| Compound | Space group | Case | Theory | Result | experimental value |
|---|---|---|---|---|---|
| Na-Li-Hg compound NaLiHg | P-6m2 | indium substituting for lithium, 1 in 12 | TPSS | mean density of states in a window of roughly ±0.4 eV centred on EF 0.446 states/eV per atom | - |
| Au-Cu compound AuCu2 | P-3m1 | (11-20) surface plane, 6.8 Å film | DFT (PBE) | mean density of states in a window of roughly ±0.2 eV centred on EF 0.291 states/eV per atom | - |
| WMoTe4 (tungsten molybdenum telluride) | P-3m1 | bismuth substituting for tellurium (site 3 of 4), 1 in 24 | HSE06 hybrid DFT | calculated largest eigenvalue gap in the neighborhood of the Fermi level 0.749 eV; calculated HOMO-LUMO gap 0.000 eV; largest on-site spin moment 0.217 μB | - |
| In2AlSb2As | P3m1 | - | PBE0 | calculated largest eigenvalue gap in the neighborhood of the Fermi level 0.912 eV; calculated HOMO-LUMO gap 0.912 eV | - |
| Ge3Si3N8 | Pm | neutral germanium-site vacancy (site 3 of 3), 28-atom cell | r2SCAN meta-GGA | net spin magnetisation per cell 4 μB; largest on-site spin moment 0.647 μB | - |
| HfTaCN | R3m | neutral nitrogen-site vacancy, 28-atom cell | DFT-LDA | mean density of states in a window of roughly ±0.4 eV centred on EF 0.313 states/eV per atom | - |
| MgZn3O4 | Pmm2 | neutral O vacancy (next to 1 Mg and 3 Zn), under -1% of biaxial strain in the (001) plane, 32-atom cell | DFT (PBEsol) | calculated largest eigenvalue gap in the neighborhood of the Fermi level 2.024 eV; calculated HOMO-LUMO gap 2.024 eV | Mg0.25Zn0.75O (alloy, wurtzite, P63mc): band gap 3.8 eV (film, 300 K, optical absorption) |
| CdSe | - | (10-10) film, about 15 Å thick, with Te for the outermost Se | DFT (PBE) | IP 5.08 eV | - |